Computed values

aluminum nitride (AlN) by PBEsol (remark: without LO-TO splitting) -> top optical phonon 715 cm-1; vs experiment: AlN (F-43m): highest zone-centre phonon 646 cm⁻¹ (film, infrared spectroscopic ellipsometry)
niobium phosphide (NbP) (P6̄m2, hexagonal), +1.5% biaxial strain in the (0001) plane, other dimensions held by PBEsol (remark: without LO-TO splitting) -> top optical phonon 358 cm-1; vs experiment: unstrained NbP (I41md): highest zone-centre phonon 391 cm⁻¹ (single crystal, Raman at room temperature)
magnesium tantalum oxide (MgTaO₃) (Pm3̄m, cubic) by MACE-MPA-0 (machine-learned potential) (remark: without LO-TO splitting) -> top optical phonon 605 cm-1
ordered AlP₀.₂₅As₀.₇₅ (R3m, rhombohedral), on the lattice of Ga4PAs3 by PET-OMat-S+D3(BJ) (machine-learned potential) (remark: without LO-TO splitting) -> top optical phonon 438 cm-1